rhombohedral WTiGe (space group R3m) / MACE-MPA-0 (machine-learned potential) (remark: doubtful: it relaxed to a cell whose proportions differ from the given one's by over 8%; without LO-TO splitting) / highest phonon wavenumber at q = 0 (without LO–TO splitting) 251 cm⁻¹
orthorhombic TaWCSi (space group Pmm2) / PET-OMat-S (machine-learned potential) (remark: without LO-TO splitting) / highest phonon wavenumber at q = 0 (without LO–TO splitting) 588 cm⁻¹
LaNi2Si2 (space group I4/mmm) / DFT-PBEsol (remark: without LO-TO splitting) / highest phonon wavenumber at q = 0 (without LO–TO splitting) 341 cm⁻¹
zircon-type HfSiO4, at 12 GPa / PET-OMAD-S (machine-learned potential) (remark: without LO-TO splitting) / highest phonon wavenumber at q = 0 (without LO–TO splitting) 1072 cm⁻¹ [experiment: HfSiO4 (I41/amd) at ambient pressure: highest zone-centre phonon 1022 cm⁻¹ (powder, Raman spectroscopy)]
rhombohedral ZnMgO2 (space group R-3m), -1.6% uniaxial strain along [1-100] / PET-OMAD-S (machine-learned potential) (remark: without LO-TO splitting) / highest phonon wavenumber at q = 0 (without LO–TO splitting) 539 cm⁻¹
PdTe2 (space group P-3m1) / DFT-PBEsol (remark: without LO-TO splitting) / highest phonon wavenumber at q = 0 (without LO–TO splitting) 185 cm⁻¹
cubic ScSe (space group Fm-3m), on the lattice of LaSe / DFT-PBEsol (remark: without LO-TO splitting) / highest phonon wavenumber at q = 0 (without LO–TO splitting) 80 cm⁻¹
hexagonal ZnHgS2 (space group P6_3mc) / Stillinger-Weber (force field) (remark: without LO-TO splitting) / highest phonon wavenumber at q = 0 (without LO–TO splitting) 450 cm⁻¹